compound & symmetry & system & method & remark & result & experiment \\
\hline
monoclinic ordered CdSe$_{0.25}$S$_{0.75}$ & No. 8 & - & PET-OMAD-S (machine-learned potential) & - & shear modulus (VRH average) 16.07 GPa; polycrystalline Young's modulus (Hill) 44.13 GPa; Γ-point frequency of the computational cell's topmost phonon branch 286.9 cm^-1; energy of mixing ΔE$_{mix}$ (reference states: CdSe and CdS, both in space group P63mc) 4.612 meV/atom; polycrystalline Poisson's ratio ν (Hill average) 0.373; speed of sound (longitudinal, polycrystalline) 3.956 km/s & - \\
cubic InRu$_{2}$W & No. 225 & - & PET-MAD-S 1.6 (machine-learned potential) & doubtful: the cell is unstable against strain in DFT & shear modulus (VRH average) 52.24 GPa; polycrystalline Young's modulus (Hill) 145.6 GPa; elastic stiffness c11 256.4 GPa; elastic stiffness c12 214.7 GPa; elastic stiffness c44 94.88 GPa; polycrystalline Poisson's ratio ν (Hill average) 0.394 & - \\
zinc-blende GaAs & F-43m & at 2 GPa & PET-OMAD-S (machine-learned potential) & - & shear modulus (VRH average) 38.10 GPa; polycrystalline Young's modulus (Hill) 97.41 GPa; elastic stiffness c11 106.3 GPa; elastic stiffness c12 56.73 GPa; elastic stiffness c44 50.82 GPa; polycrystalline Poisson's ratio ν (Hill average) 0.278 & GaAs (F-43m) at ambient pressure: shear modulus = 48.7 GPa, Young's modulus = 116 GPa, C11 = 118.8 GPa (single crystal, 298 K, adiabatic), C12 = 53.2 GPa, Poisson's ratio = 0.24; GaAs (zincblende, F-43m) at ambient pressure: C44 = 59.6 GPa \\
tetragonal ordered Ge$_{0.5}$Si$_{0.5}$C & No. 115 & - & DFT-PBEsol & - & shear modulus (VRH average) 167.7 GPa; polycrystalline Young's modulus (Hill) 394.6 GPa; elastic stiffness c11 461.5 GPa; elastic stiffness c12 26.17 GPa; elastic stiffness c13 126.7 GPa & - \\
trigonal GaCaGeH & No. 156 & - & DFT-PBEsol & - & shear modulus (VRH average) 43.18 GPa; polycrystalline Young's modulus (Hill) 103.2 GPa; elastic stiffness c11 151.2 GPa; elastic stiffness c12 41.92 GPa; elastic stiffness c13 22.57 GPa & - \\
rhombohedral AlBAs$_{2}$ & No. 160 & (0001) biaxial strain, ε = -0.75% & DFT-PBEsol & - & shear modulus (VRH average) 61.05 GPa; polycrystalline Young's modulus (Hill) 150.8 GPa; elastic stiffness c11 174.9 GPa; elastic stiffness c12 46.11 GPa; elastic stiffness c13 45.96 GPa & - \\
tetragonal AlNaSi & No. 129 & - & PET-OMAD-S (machine-learned potential) & - & shear modulus (VRH average) 21.56 GPa; polycrystalline Young's modulus (Hill) 54.51 GPa; elastic stiffness c11 77.44 GPa; elastic stiffness c12 34.62 GPa; elastic stiffness c13 19.06 GPa; elastic stiffness c33 55.57 GPa & - \\
GaBNP & P3m1 & +3% biaxial strain in the (0001) plane & DFT-PBEsol & - & shear modulus (VRH average) 109.9 GPa; polycrystalline Young's modulus (Hill) 258.8 GPa; elastic stiffness c11 288.9 GPa; elastic stiffness c12 43.94 GPa; elastic stiffness c13 37.44 GPa & - \\
zinc-blende ZnS & F-43m & - & DFT-PBE & - & shear modulus (VRH average) 32.91 GPa; polycrystalline Young's modulus (Hill) 85.09 GPa; elastic stiffness c11 95.33 GPa; elastic stiffness c12 54.99 GPa; elastic stiffness c44 45.69 GPa & shear modulus = 31.2 GPa (β), Young's modulus = 87.6 GPa, C11 = 98.1 GPa (zinc blende), C12 = 62.7 GPa (zinc blende), C44 = 44.3 GPa (zincblende) \\
cubic GaPdLi$_{2}$ & No. 216 & - & PET-OMAD-S (machine-learned potential) & - & shear modulus (VRH average) 27.65 GPa; polycrystalline Young's modulus (Hill) 73.64 GPa; elastic stiffness c11 87.73 GPa; elastic stiffness c12 65.33 GPa; elastic stiffness c44 49.82 GPa; polycrystalline Poisson's ratio ν (Hill average) 0.331 & - \\
monoclinic Al$_{2}$GaAsSb$_{2}$ & No. 8 & - & PET-MAD-S 1.6 (machine-learned potential) & - & shear modulus (VRH average) 31.98 GPa; polycrystalline Young's modulus (Hill) 80.43 GPa; polycrystalline Poisson's ratio ν (Hill average) 0.257; calculated Vickers hardness (empirical relation) 4.830 GPa; speed of sound (longitudinal, polycrystalline) 4.648 km/s; speed of sound (shear waves, polycrystal) 2.657 km/s & - \\
Ta2WN3 & P-62m & - & MACE-MPA-0 (machine-learned potential) & - & shear modulus (VRH average) 76.40 GPa; polycrystalline Young's modulus (Hill) 213.7 GPa; elastic stiffness c11 463.2 GPa; elastic stiffness c12 365.7 GPa; elastic stiffness c13 255.3 GPa; elastic stiffness c33 498.3 GPa & - \\